[DFT (r2SCAN)] ordered Nb0.5Ta0.5Al (space group Cmmm): volume = 17 Å³ per atom
[LC-ωPBE] BiNbO4 (space group C2/c), -1% biaxial strain in the (001) plane: volume = 13 Å³ per atom [observed: unstrained BiNbO4 (P-1): volume = 13.55 Å³/atom (diffraction)]
[DFT (PBEsol)] ordered Ga0.6Al0.4Sb (space group I-4m2): volume = 29 Å³ per atom
[PET-OMAD-S (machine-learned potential)] CaAg2Se2 (space group P-3m1): volume = 22 Å³ per atom
[optB86b-vdW] Ti3NbC2N2 (space group P4mm): volume = 10 Å³ per atom
[rSCAN] GaAl3PNAs2 (space group Cm): volume = 18 Å³ per atom
[rVV10] ordered W0.75Mo0.25S2 (space group Pmm2): volume = 19 Å³ per atom
[DFT (PBEsol)] Nb4B2SnTe (space group P-6m2), uniaxial [11-20] strain of -2.4%: volume = 16 Å³ per atom
[DFT (PBEsol)] Ca4Mg2Sb3As (space group Cm): volume = 28 Å³ per atom
[PET-OMat-S (machine-learned potential)] LaGe5 (space group Immm), +1.5% (100) biaxial strain: volume = 22 Å³ per atom
[DFT (PBEsol)] YAu5 (space group P4/mmm): volume = 19 Å³ per atom
[hybrid DFT (HSE06)] Zr3W2 (space group I4/mmm): volume = 20 Å³ per atom